Simulation summary

HSE run on OII-HfO2 finished: computed E_g = 4.98 eV; vs observed: HfO2 (amorphous): band gap 5.7 eV (electron energy loss spectroscopy)
HSE run on Co3NiSi4 (R3) (remark: doubtful: it includes the strain energy of another functional's geometry) finished: heat of formation = -0.39 eV atom⁻¹
HSE run on GaO (F-43m) (remark: doubtful: it includes the strain energy of another functional's geometry) finished: heat of formation = -0.95 eV atom⁻¹
GFN1-xTB (tight binding) run on SiN2 (Pa-3), +1.5% [110] uniaxial strain, lateral dimensions fixed finished: energy relative to the unstrained structure = 3.455 meV per atom, uniaxial stress (tension positive) = 9.438 GPa
PET-OMAD-S (machine-learned potential) run on Al2NP (Cm) finished: heat of formation = -0.83 eV atom⁻¹
GGA-PBEsol run on KAuSe2 (P4/mbm), (100) plane strained biaxially by -3% finished: energy relative to the unstrained structure = 9.925 meV per atom, mean biaxial stress (tension positive) = -2.001 GPa
HSE run on AlPS4 (I-4), +1.5% biaxial strain in the (001) plane, other dimensions held finished: computed E_g^dir = 3.852 eV
vdW-DF run on LaAuO (P4/nmm) finished: heat of formation = -2.40 eV atom⁻¹
r2SCAN+D3(BJ) run on Sr2AlTaO6 (Fm-3m), at the lattice parameters of Ba2AlTaO6 finished: low-frequency dielectric constant = 34.9; vs observed: unstrained Sr2AlTaO6 (Fm-3m): static permittivity 12
r²SCAN run on K3LuNb2O8 (P-3m1) finished: electron effective mass m* = 1.06 m_e
LDA run on MgCdZn2 (I4/mmm) (remark: doubtful) finished: Fermi velocity averaged over the Fermi surface = 11.66 10⁵ m/s
BEEF-vdW run on Ir2In3 (P-3m1) finished: incompressibility = 122 GPa
vdW-DF-cx run on AgCu (Pm-3m) finished: computed E_g = 0.00 eV
HSE06+D3(BJ) run on 1T-PtS2 (P-3m1), at 1.5 GPa finished: computed E_g = 0.26 eV; vs observed: PtS2 (P-3m1) at ambient pressure: band gap 0.7 eV (powder, quoted from Hulliger)
TASK run on In3AlAsSb3 (Cm) finished: harmonic average of the effective mass of holes over crystal directions = 0.110 m_e
LDA run on AlVO4 (F-43m), (001) plane strained biaxially by +1% finished: volume = 20.7 Å3/atom